Cd3SeTe2 in C222, As substituting for Te (site 2 of 3), 25% As by r2SCAN meta-GGA -> a-axis lattice constant 6.283 Å, b-axis lattice constant 19.49 Å, lattice constant c 6.216 Å, average distance from the impurity site to the 4 nearest atoms 2.623 Å, volume change per atom -3.942 %
orthorhombic CaCuO4Pt in Imma by r2SCAN meta-GGA -> a-axis lattice constant 5.979 Å, b-axis lattice constant 6.289 Å, lattice constant c 9.522 Å
tetragonal tantalum monophosphide (TaP) in I41md by r2SCAN meta-GGA -> a-axis lattice constant 3.319 Å, lattice constant c 11.44 Å [expt.: a = 3.317, c = 11.33 Å]
Ba2YMoO6 in Fm-3m, Co substituting for Y, 1 in 4 by r2SCAN meta-GGA -> a-axis lattice constant 8.339 Å, average distance from the impurity site to the 6 nearest atoms 2.225 Å, volume change per atom -1.870 %
monoclinic Al6GaNP6 in Cm, mercury substituting for aluminum (Hg_Al) (site 2 of 6), 1 of 18 replaced by r2SCAN meta-GGA -> a-axis lattice constant 16.39 Å, b-axis lattice constant 3.729 Å, lattice constant c 9.285 Å, average distance from the impurity site to the 4 nearest atoms 2.506 Å, volume change per atom 0.670 %
rhombohedral Ag2CoSe8Sn3 in R-3m by DFT (PBEsol) -> a-axis lattice constant 7.814 Å, lattice constant c 18.81 Å
trigonal InMg2Y3 in P-3m1, cadmium substituting for indium (Cd_In), dopant: Cd, 16.7% by r2SCAN meta-GGA -> a-axis lattice constant 5.347 Å, lattice constant c 6.559 Å, average distance from the impurity site to the 8 nearest atoms 3.258 Å, volume change per atom 0.051 %
tetragonal cadmium indium oxide (CdIn2O4) in I41/amd, strontium substituting for cadmium (Sr_Cd), 1 of 4 replaced by r2SCAN meta-GGA -> a-axis lattice constant 6.551 Å, lattice constant c 9.280 Å, average distance from the impurity site to the 4 nearest atoms 2.328 Å, volume change per atom 2.269 %
cubic HfMgZn2 in Fm-3m, gallium substituting for zinc (Ga_Zn), 1 of 16 replaced by r2SCAN meta-GGA -> a-axis lattice constant 6.502 Å, average distance from the impurity site to the 8 nearest atoms 2.828 Å, volume change per atom 0.298 %
kosmochlor (CrNaO6Si2) by r2SCAN meta-GGA -> a-axis lattice constant 9.589 Å, b-axis lattice constant 8.708 Å, lattice constant c 5.278 Å [expt.: a = 9.572, b = 8.709, c = 5.268 Å (single crystal, single-crystal X-ray diffraction, on the paper's own axes)]
orthorhombic Mg2ScSn3 in Cmmm by r2SCAN meta-GGA -> a-axis lattice constant 4.511 Å, b-axis lattice constant 14.45 Å, lattice constant c 4.220 Å, density ρ 5.429 g/cm³, average nearest-neighbor distance 3.089 Å, minimum atomic pair distance r_min 3.089 Å
ScCu4Al in F-43m by r2SCAN meta-GGA -> a-axis lattice constant 6.892 Å
MgNi2Sb in Fm-3m, Pd substituting for Ni, 1 in 16 by r2SCAN meta-GGA -> a-axis lattice constant 6.140 Å, average distance from the impurity site to the 8 nearest atoms 2.707 Å, volume change per atom 1.364 %
orthorhombic Ag2HgS4Si in Pmn21, gold substituting for mercury (Au_Hg), 1 of 4 replaced by r2SCAN meta-GGA -> a-axis lattice constant 7.650 Å, b-axis lattice constant 6.952 Å, lattice constant c 6.670 Å, average distance from the impurity site to the 4 nearest atoms 2.643 Å, volume change per atom -0.926 %
monoclinic AlAs3Ga2 in Cc, tin substituting for arsenic (Sn_As) (site 3 of 3), 1 of 24 replaced by r2SCAN meta-GGA -> a-axis lattice constant 11.95 Å, b-axis lattice constant 6.979 Å, lattice constant c 7.737 Å, average distance from the impurity site to the 4 nearest atoms 2.592 Å, volume change per atom 1.102 %
monoclinic ordered Cd0.75Zn0.25S0.5Te0.5 in Pm, iodine substituting for sulfur (I_S) (next to 4 Cd), 1 of 8 replaced by r2SCAN meta-GGA -> a-axis lattice constant 6.180 Å, b-axis lattice constant 4.381 Å, lattice constant c 8.698 Å, average distance from the impurity site to the 4 nearest atoms 3.040 Å, volume change per atom 3.862 %
cubic CuRh2Zr in Fm-3m, lithium substituting for copper (Li_Cu), 1 of 8 replaced by r2SCAN meta-GGA -> a-axis lattice constant 6.216 Å, average distance from the impurity site to the 8 nearest atoms 2.688 Å, volume change per atom -0.001 %
SrRu2O6 in P-31m, C substituting for O, 16.7% C by r2SCAN meta-GGA -> a-axis lattice constant 5.297 Å, lattice constant c 5.169 Å, average distance from the impurity site to the 2 nearest atoms 1.810 Å, volume change per atom 2.485 %
monoclinic S8SnTaV2 in P2/m by r²SCAN+D3(BJ) -> a-axis lattice constant 6.056 Å, b-axis lattice constant 3.426 Å, lattice constant c 11.50 Å
Pb2SSe in Pmmm by r2SCAN meta-GGA -> a-axis lattice constant 4.294 Å, b-axis lattice constant 6.084 Å, lattice constant c 12.89 Å
monoclinic CuGa3Hf3 in C2/m, tantalum substituting for hafnium (Ta_Hf) (9-fold site), dopant: Ta, 16.7% by r2SCAN meta-GGA -> a-axis lattice constant 9.975 Å, b-axis lattice constant 3.900 Å, lattice constant c 12.98 Å, average distance from the impurity site to the 9 nearest atoms 2.821 Å, volume change per atom -1.942 %
tetragonal Ge2Si2TaW in P4/mmm by r2SCAN meta-GGA -> a-axis lattice constant 3.287 Å, lattice constant c 8.164 Å
tetragonal Ni2RuW in P4/mmm, platinum substituting for ruthenium (Pt_Ru), 1 of 8 replaced by r2SCAN meta-GGA -> a-axis lattice constant 3.648 Å, lattice constant c 3.772 Å, average distance from the impurity site to the 12 nearest atoms 2.632 Å, volume change per atom 0.519 %
beta-mercuric sulfide in F-43m, zirconium substituting for mercury (Zr_Hg), dopant: Zr, 25% by r2SCAN meta-GGA -> a-axis lattice constant 6.054 Å, average distance from the impurity site to the 4 nearest atoms 2.440 Å
PuIr2Si2 in P4/nmm by DFT (PBEsol) (remark: not the ground state) -> a-axis lattice constant 4.089 Å, lattice constant c 9.840 Å
monoclinic AgAl5CoRu3 in Cm, nickel substituting for ruthenium (Ni_Ru) (next to 1 Ag, 7 Al, 2 Co and 4 Ru), 1 of 9 replaced by r2SCAN meta-GGA -> a-axis lattice constant 14.51 Å, b-axis lattice constant 3.082 Å, lattice constant c 6.361 Å, average distance from the impurity site to the 14 nearest atoms 2.777 Å, volume change per atom -0.296 %
monoclinic Cd5Se4Te2Zn in Cm by HSE06 hybrid DFT -> a-axis lattice constant 16.23 Å, b-axis lattice constant 4.393 Å, lattice constant c 10.47 Å
trigonal Al5InP4Sb2 in P3m1 by r2SCAN meta-GGA -> a-axis lattice constant 4.060 Å, lattice constant c 20.18 Å
L12 Pd3Sn in Pm-3m, nickel substituting for palladium (Ni_Pd), 1 of 24 replaced by r2SCAN meta-GGA -> a-axis lattice constant 3.992 Å, average distance from the impurity site to the 12 nearest atoms 2.785 Å, volume change per atom -0.773 %
tetragonal FSbSrZn in P4/nmm by r2SCAN meta-GGA -> a-axis lattice constant 4.297 Å, lattice constant c 9.460 Å
hexagonal Ni3Ta in P63/mmc, niobium substituting for tantalum (Nb_Ta), 1 of 6 replaced by r2SCAN meta-GGA -> a-axis lattice constant 5.090 Å, lattice constant c 4.274 Å, average distance from the impurity site to the 12 nearest atoms 2.582 Å, volume change per atom 0.072 %
tetragonal LaPdRuSi2 in I-4m2, zirconium substituting for lanthanum (Zr_La), 1 of 9 replaced by r2SCAN meta-GGA -> a-axis lattice constant 4.126 Å, lattice constant c 10.30 Å, average distance from the impurity site to the 16 nearest atoms 3.196 Å, volume change per atom -1.812 %